DFT-LDA gives Ru4GeSi3 [R3] a theoretical direct gap Eg,dir of 0.285 eV. r2SCAN meta-GGA predicts that LiGaBr₄ [Cmmm] has a theoretical direct gap Eg,dir of 1.510 eV. DFT (PBE) gives Sr2TiSnO6 [I4/m] a theoretical direct gap Eg,dir of 3.115 eV. DFT (PBEsol) predicts that KLiTaNbO₆ [R3] has a theoretical direct gap Eg,dir of 2.709 eV. GLLB-SC gives AlB7N8 [P-6m2] (at 1 GPa) a theoretical direct gap Eg,dir of 5.264 eV. GW (G₀W₀@PBE) predicts that HfSSe [P3m1] (uniaxially strained by -4.5% along [0001]) has a theoretical direct gap Eg,dir of 2.278 eV. BLYP predicts that Hf₃SnO₈ [Amm2] has a theoretical direct gap Eg,dir of 2.361 eV. B3LYP predicts that ordered AlAs₀.₇₅P₀.₂₅ [P4̄3m] has a theoretical direct gap Eg,dir of 2.940 eV. HSE06 hybrid DFT gives HfTiN₂F₂ [P4̄m2] a theoretical direct gap Eg,dir of 3.866 eV. HSE06@PBE gives SiO2 [Ima2] a theoretical direct gap Eg,dir of 7.686 eV. In experiments on SiO2 (P42/mnm), the optical gap is 8.75 eV (single crystal, 290 K, optical absorption threshold). PBE+D3(BJ) gives ZnSnO₂ [P4/nmm] a theoretical direct gap Eg,dir of 1.499 eV. GLLB-SC predicts that a two-dimensional crystal of ordered Bi₂Se₁.₅Te₁.₅ has a theoretical direct gap Eg,dir of 2.072 eV. PBE0 predicts that ordered Ge₀.₆₂₅Si₀.₃₇₅ [P3m1] (under 1 GPa) has a theoretical direct gap Eg,dir of 1.633 eV. r²SCAN+rVV10 gives SnZnTe2 [P-6m2] a theoretical direct gap Eg,dir of 1.165 eV. BLYP predicts that Na₆S₅O [P31m] has a theoretical direct gap Eg,dir of 0.811 eV. HSE06@PBE gives ordered Mg₀.₅Zn₀.₅O [Pmc2₁] (uniaxially strained by +1.6% along [100]) a theoretical direct gap Eg,dir of 3.827 eV. As measured, Mg0.5Zn0.5O (alloy, P63mc) has a band gap of 4.5 eV (film). DFT (PBEsol) predicts that MgZn₂O₃ [Pmm2] has a theoretical direct gap Eg,dir of 1.202 eV. When MgZn2O3 (alloy, P63mc) is measured, the band gap is 3.99 eV (film, optical transmission). DFT (PBEsol) predicts that 2H-YCuO₂ (under 9 GPa) has a theoretical direct gap Eg,dir of 2.736 eV. PBE0@PBE predicts that Ga₂AlP₃ [P3m1] (+1% biaxial strain parallel to (112̄0)) has a theoretical direct gap Eg,dir of 3.152 eV. r2SCAN meta-GGA predicts that GeTiO₄ [P312] (+1% (0001) biaxial strain, out-of-plane dimension fixed) has a theoretical direct gap Eg,dir of 4.576 eV. HSEsol predicts that CdHgZn₃S₅ [R3m] has a theoretical direct gap Eg,dir of 1.660 eV. PBEsol0 predicts that antifluorite K2Se [Fm-3m] has a theoretical direct gap Eg,dir of 4.032 eV. r2SCAN meta-GGA gives Cs₂Sn₂Cl₃Br₃ [P4mm] a theoretical direct gap Eg,dir of 0.935 eV. Experimentally, CsSnCl1.5Br1.5 (alloy, Pm-3m) has a band gap of 2.26 eV (diffuse reflectance). GW (G₀W₀@PBE) predicts that InGaS2 [P63mc] has a theoretical direct gap Eg,dir of 1.921 eV. LDA+U predicts that GeZnO₂ [Cmmm] has a theoretical direct gap Eg,dir of 0.784 eV. DFT-LDA predicts that ordered Mg₀.₅Cd₀.₅S [R3̄m] has a theoretical direct gap Eg,dir of 1.250 eV. GW (G₀W₀@PBE) predicts that AlAs (uniaxially strained by -3% along [111], zero transverse strain) has a theoretical direct gap Eg,dir of 2.525 eV. Measurements on unstrained AlAs (zincblende, F-43m) find a smallest direct gap of 3.14 eV (300 K, transmission). DFT-LDA gives Cd₂VAsO₇ [C2/m] (under +5.4% shear between [100] and [010]) a theoretical direct gap Eg,dir of 2.824 eV. GW (G₀W₀@PBE) predicts that cubic BaZrO₃ has a theoretical direct gap Eg,dir of 4.851 eV. Experiment gives it a smallest direct gap of 4.89 eV (cubic perovskite, UV-visible transmittance). r2SCAN meta-GGA predicts that SrSnTi2O6 [P4mm] has a theoretical direct gap Eg,dir of 2.497 eV. PBE0@PBE predicts that WO3 [Pm-3m] (+2% biaxial strain in the (110) plane) has a theoretical direct gap Eg,dir of 3.649 eV. Measurements on unstrained WO3 (P21/c) find a smallest direct gap of 3.5 eV (direct optical gap, photoelectrochemical). PBE+D3 gives In2AlGaN4 [Cm] a theoretical direct gap Eg,dir of 0.859 eV.